Ca1 Ge1 O7 Si1 Zr1 [P1, triclinic], -2.4% equibiaxial strain in (001) | SG4 | volume 13 Å³ per atom
h-TiAl₂, at p = 3 GPa | CHGNet 0.3.0 (machine-learned potential) | volume 16 Å³ per atom [lab value: TiAl2 (Cmmm) at ambient pressure: volume 16.09 Å³/atom (diffraction)]
Co4 In1 Ni1 [P6̄m2, hexagonal] | PET-OMat-S (machine-learned potential) | volume 13 Å³ per atom
In1 S1 [Fm3̄m, cubic], at p = 1.5 GPa | HSE06 | volume 22 Å³ per atom [lab value: In1 S1 (Pnnm) at ambient pressure: volume 23.29 Å³/atom (diffraction)]
ZrNbGa [I4/mmm], +1% uniaxial strain along [110] | PBEsol | volume 19 Å³ per atom
C1 Hf3 N2 Nb1 [Imm2, orthorhombic], uniaxial strain ∥ [001]: +1% | r2SCAN | volume 13 Å³ per atom
Ge2 In1 [I4/mmm, tetragonal] | PBEsol | volume 21 Å³ per atom
Cd1 Po1 [F4̄3m, cubic] | LDA | volume 37 Å³ per atom [lab value: volume 37.01 Å³/atom (diffraction)]
ScMnGa [P4/nmm] | SevenNet-l3i5 (machine-learned potential) | volume 17 Å³ per atom
C8H10P2 [P21/c], at 4 GPa | r2SCAN+D3(BJ) | volume 9 Å³ per atom
HgPbF6 [R-3] | r2SCAN | volume 16 Å³ per atom
Co1 In1 Mn2 [F4̄3m, cubic], +3.6% equibiaxial strain in (001) | PBEsol (remark: doubtful) | volume 14 Å³ per atom
Y2LuScS6 [C2/m] | PBEsol | volume 21 Å³ per atom
I6 In2 Rb1 Y1 [R3, rhombohedral] | HSE06 | volume 49 Å³ per atom
Co6 W7 [R3̄m, rhombohedral], +2.4% equibiaxial strain in (101̄0) | r2SCAN | volume 13 Å³ per atom
Ag1 Bi1 Sn1 [Fddd, orthorhombic] | PET-OMat-S (machine-learned potential) | volume 26 Å³ per atom
Pb4 Se2 Sn1 Te3 [R3m, rhombohedral], at p = 4 GPa | HSE06 | volume 30 Å³ per atom
W2NbSe4Te2 [P3m1] | rVV10 | volume 24 Å³ per atom
Hg1 Li2 S2 Sn1 Te2 [C2, monoclinic] | PBEsol | volume 27 Å³ per atom
Ag1 Al1 Cu1 Pt1 [Pmmm, orthorhombic], +1.6% equibiaxial strain in (001) | r2SCAN | volume 15 Å³ per atom
Sn2TiO4 [P42/mbc], +3% biaxial strain in the (001) plane | PET-OMat-S (machine-learned potential) | volume 17 Å³ per atom
Mg3 Se2 Te4 Zn3 [P3m1, trigonal] | HSE06 | volume 29 Å³ per atom
In1 Ni4 Pt1 [P6̄m2, hexagonal] | MACE-MPA-0 (machine-learned potential) | volume 13 Å³ per atom
Al2 Cu4 Ir1 [R3̄m, rhombohedral] | HSE06 | volume 13 Å³ per atom
C₁₆H₁₁BrO [P2₁/c, monoclinic], at p = 1.5 GPa | rVV10 | volume 9 Å³ per atom [lab value: C16H11BrO (P21/c) at ambient pressure: volume 10.64 Å³/atom (153 K, diffraction)]
C4 Hf1 P1 Zr4 [I4/mmm, tetragonal] | MACE-MPA-0 (machine-learned potential) | volume 14 Å³ per atom
Au2 Ti1 [I4/mmm, tetragonal], +1.5% equibiaxial strain in (110) | SOGGA | volume 17 Å³ per atom [lab value: unstrained Au2 Ti1 (I4/mmm): volume 16.74 Å³/atom (diffraction)]
Ba4 I1 Sb1 Te2 [F222, orthorhombic] | PBEsol (remark: doubtful: it relaxed to a cell whose proportions differ from the given one's by over 8%) | volume 42 Å³ per atom
As8 Ga5 In3 [R3m, rhombohedral], R3m atomic arrangement with 12% mixed pairs | r2SCAN | volume 25 Å³ per atom
C₄H₁₂Cl₂PtS₂ [P2₁/c, monoclinic], at p = 1.5 GPa | PET-MAD-S 1.6+D3(BJ) (machine-learned potential) | volume 10 Å³ per atom
C22H14 [P-1] | HSE06+D3 | volume 9 Å³ per atom [lab value: volume 9.68 Å³/atom (293 K, diffraction)]
CuAlSiTe4 [I-4], -2% biaxial strain in the (001) plane | PBEsol | volume 28 Å³ per atom